Computed values

1. Sc5FeSe6 [P-31m]: rev-vdW-DF2 (remark: not the ground state; doubtful: it includes the strain energy of another functional's geometry) formation energy per atom -1.4 eV/atom
2. BSeCl [Amm2], -1% uniaxial strain along [010]: HSE06+D3 lowest q = 0 optical phonon frequency ν_opt (minus sign if imaginary) 60.14 cm^-1
3. Mg6SO3Se2 [P1]: r2SCAN largest S–ligand distance in the first coordination shell 2.432 Å
4. Y2PtCu [P4/mmm]: r2SCAN cell volume per atom 21 Å3/atom
5. TiW [Fd-3m], on the lattice of VW: r2SCAN+SOC N(E) within ~0.2 eV of E_F 1.305 states/eV per atom, ⟨v_F⟩ 4.501 10⁵ m/s
6. Bi12SnO20 [I23], -3.6% uniaxial strain along [111]: r2SCAN energy relative to the unstrained structure 4.795 meV per atom, longitudinal stress in uniaxial tension (+) or compression (−) -2.585 GPa
7. IrNiSi4 [P4/mmm]: HISS cell volume per atom 14 Å3/atom
8. FeSi-type PtAl: r2SCAN a-axis length 4.879 Å, crystal density 12.70 g/cm³, mean nearest-neighbor separation 2.603 Å, average distance from Pt to its 7 nearest neighbors 2.611 Å [experiment: a = 4.863 Å (FeSi type, powder XRD with LaB6 standard), density = 12.8 g/cm³ (X-ray)]
9. SrAg2Au [R3m]: AM05 N(E) within ~0.2 eV of E_F 0.339 states/eV per atom, ⟨v_F⟩ 7.904 10⁵ m/s
10. Y3GaAl2N6 [P3m1]: PBEsol computed band gap 1.8 eV
11. ordered Mg0.4Zn0.6O [I4/mmm], +1% biaxial strain in the (001) plane: r2SCAN mean κ_lat (T = 300 K) 11.86 W/mK, κ_L perpendicular to c at 300 K 12.97 W/mK, average lattice thermal conductivity of the isotopically pure crystal at 300 K 12.02 W/mK
12. Au2SnGeTe4 [Fmm2]: HSE06 cell volume per atom 32 Å3/atom